Measurements on MgZn2O3 (alloy, P63mc) find a band gap of 3.99 eV (film, optical transmission).
Q: What does HSE06@PBE give for the magnesium zinc oxide MgZn₂O₃ (space group Cm) (Cm configuration, 50% heteroatomic pairs)?
A: The theoretical Eg^dir is 3.392 eV.

Q: What does rSCAN give for the gallium aluminum phosphide GaAl₂P₃ (space group I4̄m2) (+1% (100) biaxial strain)?
A: The theoretical Eg^dir is 2.119 eV.

Q: What does HSE06@PBE give for α-quartz-type CO₂ (P = 2.5 GPa)?
A: The theoretical Eg^dir is 8.840 eV.

Q: What does PW91 give for HfS₂Se₂Sn (space group C2)?
A: The theoretical Eg^dir is 1.123 eV.